DFT results

Formula, Space group, Theory, Heat of formation [eV atom⁻¹], measured
zinc-blende ZnS, F-43m, optB88-vdW, -0.89, "formation enthalpy = -202.9 kJ/mol (sphalerite, 298 K)"
monoclinic ZnAs2, -, DFT-r2SCAN, -0.23, formation enthalpy = -10 kcal/mol (298 K)
Fe3Al2Si4, Cmcm, "MACE-MPA-0 (a learned potential that was trained on PBE), at its own relaxed structure and not DFT's", -0.42, -
monoclinic Sn5Cu6, -, DFT-r2SCAN, 0.02, "formation enthalpy = -77.4 kJ/mol, or -0.07293 eV/atom (η', 298 K)"
AgCd2GaS4, Pmn21, RPBE, -0.57, -
NbSbO4, "Pna2_1, No. 33", DFT-r2SCAN, -2.30, -
GaY, "Cmcm, No. 63", RPBE, -0.66, "formation enthalpy = -0.74 eV/atom (powder, high-temperature direct synthesis calorimetry)"
LBO (LiB3O5), "Pna2_1, No. 33", DFT-r2SCAN, -2.58, "formation enthalpy = -1113.7 kcal/mol for Li2B6O10 (polycrystal, 298 K, solution calorimetry)"
zinc-blende BP, "F-43m, No. 216", revPBE, -0.41, "formation enthalpy = -27.6 kcal/mol (cubic, 298 K)"
LaSbS2Br2, "P2_1/c, No. 14", vdW-DF-cx, -1.37, -
VMoO5, P4/n, rVV10, -2.30, -
InCsTe2, "C2/c, No. 15", LAK, -0.94, -
parawollastonite-type CdSiO3, -, B3LYP, -2.32, "formation enthalpy = -1189 kJ/mol (monoclinic, 298 K)"
rock-salt NaCl, -, DFT-PBEsol, -1.85, "formation enthalpy = -410.9 kJ/mol (rock salt (B1), 298 K)"
geikielite (TiMgO3), -, DFT-HSE06, -3.10, "formation enthalpy = -1570 kJ/mol (298 K, Kubaschewski's thermochemical tables)"
fergusonite NbLaO4, -, DFT-PBEsol, -3.21, -
ZnGdCsTe3, "Cmcm, No. 63", vdW-DF3-opt2, -1.12, -
PtPb, P63/mmc, DFT-HSE06, -0.36, "formation enthalpy = -69 kJ/mol (give or take 0.034, by direct synthesis calorimetry)"
antifluorite Li2Se, -, optB88-vdW, -1.36, formation enthalpy = -442.3 kJ/mol (calorimetry)
B1 BaSe, -, MS2, -2.22, formation enthalpy = -89 kcal/mol (298.15 K)
Au2Nb, "P6/mmm, No. 191", LAK, -0.03, -
Ag2GeS3, "Cmc2_1, No. 36", DFT-HSE06, -0.31, "formation enthalpy = -198 kJ/mol, or -0.342 eV/atom (298 K, EMF)"
MnSiO3 clinopyroxene, -, r2SCAN0, -2.77, "MnSiO3 (rhodonite, P-1): formation enthalpy = -1321.6 kJ/mol (298.15 K)"
CaV2O6, C2/m, LAK, -2.86, "formation enthalpy = -2329.3 kJ/mol (single crystal, 298 K)"
beta-AuTi3, "Pm-3n, No. 223", "PET-OMat (a learned potential that was trained on PBE), at its own relaxed structure and not DFT's", -0.37, -
FeBr2, P-3m1, "BEEF-vdW, with its ensemble's spread", -0.48, "formation enthalpy = -246 kJ/mol (at 298 K, from enthalpies of reaction)"
L12 LuPt3, Pm-3m, optB88-vdW, -1.08, -
MnP-type CrAs, -, vdW-DF-cx, -0.21, -
B4C, "Cm, No. 8", r2SCAN+rVV10, -0.13, "B4C (rhombohedral, R-3m): formation enthalpy = -72 kJ/mol (298 K)"
Tm2CdS4, Fd-3m, vdW-DF-cx, -1.73, -
Ir3Ge7-type Mo3Sb7, -, DFT-r2SCAN, 0.00, -
SrN2O6, "Pa-3, No. 205", HSEsol, -1.19, formation enthalpy = -1.126 eV/atom (298 K)